Calculated properties

We ran SCAN on an atomically thin sheet of CrBr₃ (space group #148) (2 ML) and found that its theoretical band gap Eg is 2.4 eV. In experiments on bulk CrBr3 (R-3), the optical gap is 1.48 eV (1.6 K, photoluminescence).
We ran GGA-PBEsol on HfZrTi2O8 (space group Imm2) and found that its theoretical band gap Eg is 2.3 eV.